Calculated properties

Crystal & Space group & System & expt. & Functional & Remark & Net moment [μB per atom] \\
\hline
Pt3Co & C2/m, #12 & - & Co0.25Pt0.75 (Pm-3m): saturation moment per atom 0.61 μB & HSE12s & - & 0.89 \\
PdVSb & F-43m, #216 & under an applied pressure of 2.5 GPa & - & DFT-PBEsol & - & 0.67 \\
VMgO3 & Cmcm, #63 & +1.6% (100) biaxial strain & - & PBEsol+SOC & - & 0.20 \\
CuMoFr2I6 & Fm-3m, #225 & under an applied pressure of 0.5 GPa & - & BEEF-vdW & not the ground state & 0.30 \\
MgMnCo2 & P4/mmm & -0.75% biaxial strain in the (001) plane & - & DFT-HSE06 & doubtful: it relaxed to a cell whose proportions differ from the given one's by over 8% & 1.91 \\
HfV2SSe5 & P3m1 & - & - & DFT-r2SCAN & - & 0.24 \\
CoMnRhTi3 & I4/mmm, #139 & - & - & DFT-PBEsol & - & 0.11 \\
SrMoF6 & P312 & - & - & N12-SX & - & 0.25 \\
Ag3Fe3O4 & R-3m, #166 & - & - & PBEsol+SOC & not the ground state & 1.10 \\
CaRhCoP2 & I-4m2 & +3% shear strain between [110] and [001] & - & r2SCAN+rVV10 & - & 0.24 \\
Co4LuYb & I-4m2, #119 & - & - & HISS & - & 0.85 \\
Ba2CaRuSe6 & I4/m & - & - & DFT (LDA) & - & 0.00 \\